First-principles data

We ran r2SCAN+rVV10 on In₆Sc₉NaK₂Se₁₈ in Cmcm, #63 and found that its calculated E_gap is 0.70 eV. We ran r2SCAN on Co₂ReWB₂ in Pmn2₁, #31 and found that its density is 14.21 g cm⁻³, its decomposition energy ΔEd (compound minus competing phases) is 0 meV per atom, its atomisation energy per atom is 6.53 eV/atom and its N(EF) is 0.46 per eV per atom. We ran PBEsol on Sc₄YSbAs₄ in I4/m, #87 and found that its compression modulus is 85 GPa. When La₂SiO₅ in P2₁/c, #14 is calculated with DD-RSH-CAM with spin-orbit coupling, the calculated E_gap is 7.70 eV. Measurements on La2SiO5 (P21/c) find an optical gap of 4.94 eV (undoped, indirect-allowed Tauc plot, diffuse reflectance). When AlCsSe₂ in C2/c, #15 is calculated with the study of doping limits (r2SCAN, against HSE06's band edges), the p-type dopability limit above the valence band edge is -0.51 eV and the n-type doping limit below the CBM is 0.37 eV. When Pb₂Ba₂As₂O in R-3m, #166 is calculated with vdW-DF3-opt2, the work function difference ΔΦ between the two faces of a free-standing layer is 0.00 eV. We ran r2SCAN+rVV10 on AlLi₅Cs₆As₂Te₂Se₂ (010) in Pccm, #49 and found that its ionization potential (semilocal DFT) is 1.73 eV and its semilocal EA is -0.16 eV. We ran r2SCAN on Ti₆Hf₂N₈Te in P-4m2, #115 and found that its magnetic moment per atom is 0.00 Bohr magnetons per atom. When Al₈Mn₅ in I4/m, #87 is calculated with r2SCAN, the shear modulus G is 81 GPa and the Young's modulus E is 195 GPa. When Zr₃GeO₈ in I-42m, #121 is calculated with PBEsol, the volume per atom is 10.9 Å^3/atom. Experimentally, Zr3GeO8 (I-42m) has a volume of 10.91 Å³/atom (diffraction). When Mo₂Te₃Se in P-6m2, #187 is calculated with the study of doping limits (r2SCAN+rVV10, against HSE06's band edges), the p-type dopability limit above the valence band edge is -1.45 eV and the n-type doping limit below the CBM is -1.69 eV. When BiLa₂LiO₆ in P2₁/c, #14 is calculated with HSE06, the magnetic moment per atom is 0.00 Bohr magnetons per atom. We ran HSE06 on Sr₄NaSiS₄ in P-42₁m, #113 and found that its calculated min. direct gap is 1.17 eV and its calculated energy gap including spin-orbit interaction is 0.78 eV. When Cd₃Na₁₄Sb₄O₂₀ (201) in P1, #1 is calculated with r2SCAN, the surface energy per unit area is 0.87 J/m2. When a neutral barium vacancy defect (Vac_Ba) in BiBa₃O₅ in P2₁, #4 is calculated with r2SCAN+rVV10, the net magnetic moment of the vacancy supercell relative to the pristine supercell is 0.00 μB. We ran r2SCAN on CdPdSb in F-43m, #216 and found that its average formation energy E_f for a vacancy set is 0.99 eV. When Al₁₀TaHf₂NaSi in P4/nmm, #129 is calculated with r2SCAN, the density is 5.55 g cm⁻³, the decomposition energy ΔEd (compound minus competing phases) is 14 meV per atom, the atomisation energy per atom is 4.50 eV/atom and the N(EF) is 0.18 per eV per atom. We ran r2SCAN+rVV10 on Sn₂(AsO₄)(PO₄)(OH)₂·2H₂O in P-1, #2 and found that its position of the hole polaron level relative to the valence band edge is 2.57 eV, its stabilisation energy of the self-trapped hole relative to the delocalised hole is 1.08 eV and its STH level depth on oxygen is 2.57 eV. We ran r2SCAN on Ag₂Se (10-1) in P2₁/c, #14 (remark: perhaps lowered by a distortion) and found that its surface energy per unit area is 0.36 J/m2. We ran r2SCAN on Y₇CaSi₈Te₂₄ in R3, #146 and found that its compression modulus is 15 GPa. When Al₂In₂PtPd₇ in Pm, #6 is calculated with r2SCAN+rVV10, the magnetic moment per atom is 0.00 Bohr magnetons per atom. We ran r2SCAN on interstitial hydrogen (Hᵢ) in Al₁₉Co₈Li₉ in P-31m, #162 and found that its single-atom hydrogen binding energy in the host is -0.20 eV, its lattice volume expansion due to a single hydrogen interstitial is 3.6 Å3 and its change in total magnetic moment of the cell on adding one H atom is 0.00 μB. When kesterite SnBeCu₂S₄ is calculated with HSE06, the calculated min. direct gap is 1.74 eV. We ran r2SCAN+rVV10 on Sr₁₂Na₄K₂O₁₅ in P-3m1, #164 and found that its magnetic moment per atom is 0.00 Bohr magnetons per atom. When In₈Ag₈AsTe₇S₇At in P1, #1 is calculated with r2SCAN, the volume per atom is 29.5 Å^3/atom. We ran r2SCAN on MnMo₂Ti₂ in R-3m, #166 and found that its magnetic moment per atom is 0.00 Bohr magnetons per atom. We ran r2SCAN on Ga₄Pt₃K in P4/mmm, #123 and found that its magnetic moment per atom is 0.00 Bohr magnetons per atom. We ran r2SCAN+rVV10 on Ga₂BaTe₄ in Fddd, #70 and found that its density is 5.30 g cm⁻³, its decomposition energy ΔEd (compound minus competing phases) is 9 meV per atom and its atomisation energy per atom is 3.54 eV/atom. We ran r2SCAN on W₄Zr₃Hf₃N₆S₈Br₄F₂ in R3, #146 and found that its compression modulus is 35 GPa. We ran r2SCAN on Ta3CuC2 in P63/mmc and found that its magnetic moment per atom is 0.00 Bohr magnetons per atom. When HfRhAl₆Ag₈F₃₂ in P-1, #2 is calculated with r2SCAN, the formation energy is -2.81 eV/atom. We ran r2SCAN on NaNbF6 in R-3 and found that its formation energy is -3.36 eV/atom.